Simulation summary

compound; symmetry; case; theory; remark; result; measured
Cu2InAlO4; P2/m; As substituting for O (next to 2 Al, 1 Cu and 1 In), 6.25% As; LDA+U; -; "calculated largest energy gap near the Fermi level 0.490 eV; calculated energy of the lowest unoccupied state relative to the highest occupied state 0.000 eV"; -
Al4GeO8; C2/m, No. 12; neutral O vacancy (VO) (next to 2 Al and 1 Ge), simulation box of 26 atoms; DFT-PBEsol; -; "calculated largest energy gap near the Fermi level 2.416 eV; calculated energy of the lowest unoccupied state relative to the highest occupied state 2.416 eV"; -
NbO2; I41/a; -; DFT (LDA); -; "calculated largest energy gap near the Fermi level 1.552 eV; calculated energy of the lowest unoccupied state relative to the highest occupied state 0.103 eV"; NbO2 (distorted rutile (low-temperature tetragonal), I41/a): band gap = 0.57 eV (film, 20 nm, FTIR reflectance and transmittance)
BiSb3Se3Te3; -; neutral antisite Se on the Sb sublattice (SeSb) (next to 1 Se and 5 Te) in a sheet, simulation box of 20 atoms; hybrid DFT (HSE06); doubtful: a missing or small moment may come from starting with too little spin, or none; "calculated largest energy gap near the Fermi level 0.426 eV; calculated energy of the lowest unoccupied state relative to the highest occupied state 0.000 eV; net spin magnetization integrated over the cell 0.000 Bohr magnetons; maximum local spin moment 0.000 Bohr magnetons"; -